Computed values

HISS predicts that LaMnSbO₆ [#149] (+1% biaxial strain in the (0001) plane) has a calculated band gap of 4.71 eV.

DFT (PBEsol) gives Rb₃TaSeTe₃ [#160] a calculated band gap of 1.43 eV.

DFT (PBEsol) gives FeCo₂Pt₄Ni [#10] (+0.5% biaxial strain in the (100) plane) a calculated band gap of 0.00 eV.

SCAN gives C5H12O4 [I-4] a calculated band gap of 5.67 eV.

HSE06+D3 predicts that C28H16N2 [C2/c] (at 3 GPa) has a calculated band gap of 2.03 eV.

DFT-LDA gives NiAs-type nickel selenide a calculated band gap of 0.00 eV.

DFT (PBEsol) gives W₂Mn₄GeSi [#123] a calculated band gap of 0.00 eV.

r²SCANh gives ZrP₂O₆H₂ [#164] (-0.8% biaxial strain in the (0001) plane) a calculated band gap of 6.02 eV.

HSE06 hybrid DFT gives Nb₂O₅ (niobium pentoxide) [#51] (+2% biaxial strain in the (001) plane) a calculated band gap of 2.57 eV. In the lab, unstrained Nb2O5 (amorphous) shows a band gap of 3.4 eV.

r²SCAN+SOC predicts that CsCuF₆ [#148] (remark: doubtful: the cell may not be fully relaxed) has a calculated band gap of 1.31 eV.

TASK gives In₂CS [#122] (+4.5% uniaxial strain along [110]) a calculated band gap of 1.42 eV.

HSE06 hybrid DFT predicts that paramelaconite (Cu₄O₃) (-0.8% biaxial strain in the (110) plane) (remark: doubtful) has a calculated band gap of 1.81 eV. As measured, Cu4O3 (I41/amd) has a band gap of 1.5 eV (film, optical absorption).

HSE06@PBE predicts that Ba₂SrHf₃O₉ [#123] (at 6 GPa) has a calculated band gap of 5.46 eV.

vdW-DF-C09 gives La₆SiC₂I₆ [#12] a calculated band gap of 0.31 eV.

HSE06+D3(BJ) predicts that PAt₃ [#148] has a calculated band gap of 2.19 eV.

HISS predicts that C₅H₅NO₃ [#2] has a calculated band gap of 5.04 eV.

rVV10 predicts that C₄H₁₂F₄O₂Te₂Pb₂ [#2] (at 4.5 GPa) has a calculated band gap of 2.84 eV.

HSE06 hybrid DFT gives ZrNCl (zirconium nitride chloride) [#129] (on the lattice of UNCl) a calculated band gap of 3.04 eV. When unstrained ZrNCl (R-3m) is measured, the band gap is 3.0 eV.

HSE12s gives Zn₂InSb₂ [#139] (-2.4% biaxial strain in the (110) plane) a calculated band gap of 0.00 eV.

HISS predicts that SnZnSeTe [#160] has a calculated band gap of 0.73 eV.

r2SCAN meta-GGA gives NiCu4 [P42/m] (at 4 GPa) a calculated band gap of 0.00 eV. In experiments on Cu0.8Ni0.2 (alloy) at ambient pressure, the band gap is 0 eV (metallic, no gap).

HISS gives TaHf₆ [#139] a calculated band gap of 0.00 eV.

HSE06 hybrid DFT predicts that In₂GeS [#43] has a calculated band gap of 0.63 eV.

HSE12 predicts that B1 tantalum carbide has a calculated band gap of 0.00 eV.

HSE06 hybrid DFT predicts that Cs₃VTe₄ [#217] has a calculated band gap of 1.72 eV.

MS-B86bl predicts that Ru5Rh3 [Im-3m] (on the lattice of Ru5Co3) has a calculated band gap of 0.00 eV.

GW (G₀W₀@r²SCAN) predicts that CFN [#59] has a calculated band gap of 10.34 eV.

RS-DDH predicts that Ba5P2OSe [P4/mmm] has a calculated band gap of 1.27 eV.

HSE06 hybrid DFT predicts that TiCr5Ga2 [P-4m2] (+3% uniaxial strain along [100], other dimensions held) has a calculated band gap of 0.00 eV.

HISS gives SbBS [#166] a calculated band gap of 0.00 eV.

LDA (VWN) gives CoAl2 [Fm-3m] a calculated band gap of 0.00 eV.

DD-RSH-CAM predicts that PN2Cl5 [P1] has a calculated band gap of 6.68 eV.